Simulation summary

With GGA-PBE, we obtain for SrZnSi2O6 (space group I4/m) a calculated VBM–CBM gap of 3.6 eV.

Calculations on TaI₄Br (space group I4) with HSE yield a calculated VBM–CBM gap of 2.0 eV.

Calculations on Cs₂TeF₆ (space group P31c) with HSE yield a calculated VBM–CBM gap of 6.0 eV.

Calculations on 4H-CrBaO₃ (space group P6₃/mmc) with HSE yield a calculated VBM–CBM gap of 0.4 eV.

Calculations on AuCsCl₂ (space group Cccm) with HSE yield a calculated VBM–CBM gap of 3.2 eV.

Calculations on CuNaO (space group P6₃/mmc) with r²SCAN yield a calculated VBM–CBM gap of 0.6 eV.

Calculations on GaAsO4 (space group P-421m) with r²SCAN+rVV10 yield a calculated VBM–CBM gap of 1.6 eV.

Calculations on BiCsF₆ (space group Fm3̄m) with G0W0 with spin-orbit coupling yield a calculated VBM–CBM gap of 8.6 eV.

Calculations on HgTlF₃ (space group Pm3̄m) with DD-r²SCANH with spin-orbit coupling yield a calculated VBM–CBM gap of 4.8 eV.

Calculations on wurtzite-derived Zn₂PN₃ with HSE yield a calculated VBM–CBM gap of 4.2 eV. Measurements on it find a band gap of 4.2 eV (powder, N K-edge X-ray emission and absorption spectroscopy).

Calculations on URuGe (space group P-62m) with r²SCAN yield a calculated VBM–CBM gap of 0.0 eV.

Calculations on CsSn (space group I41/a) with HSE yield a calculated VBM–CBM gap of 1.1 eV.

With GW (G0W0@r²SCAN), we obtain for RbSrF3 (space group R-3) a calculated VBM–CBM gap of 10.1 eV.

Calculations on K3Er2Sb3 (space group Cmcm) with HSE (remark: 4f levels left out) yield a calculated VBM–CBM gap of 1.1 eV.

With HSE, we obtain for Cu₂Sr₅F₁₂ (space group I4/mmm) a calculated VBM–CBM gap of 3.6 eV.

With r²SCAN+rVV10, we obtain for AgTlTe₂ (space group P4/nmm) a calculated VBM–CBM gap of 0.0 eV. In experiments on AgTlTe2 (phase not stated), the band gap is 0.6 eV.

With GGA-PBE, we obtain for L12 ZrPt3 (space group Pm-3m) a calculated VBM–CBM gap of 0.0 eV.

With HSE, we obtain for Pb₆SiO₈ (space group F4̄3m) a calculated VBM–CBM gap of 3.1 eV.

Calculations on Ir₃Pa₃Sb₄ (space group I4̄3d) with HSE yield a calculated VBM–CBM gap of 1.0 eV.

With HSE, we obtain for NaBeH3 (space group Pna21) a calculated VBM–CBM gap of 6.3 eV.

Calculations on NbPaBaO₆ (space group P6̄c2) with r²SCAN yield a calculated VBM–CBM gap of 3.7 eV.

With HSE06 with spin-orbit coupling, we obtain for AuRbO₂ (space group Cmcm) a calculated VBM–CBM gap of 3.4 eV.

Calculations on TiBeF₄ (space group I4₁/a) with r²SCAN+U yield a calculated VBM–CBM gap of 2.9 eV.

Calculations on orthorhombic Zr₃N₄ with GW (G0W0@r²SCAN) yield a calculated VBM–CBM gap of 1.9 eV. Measurements on it find a band gap of 1.8 eV (optical absorption).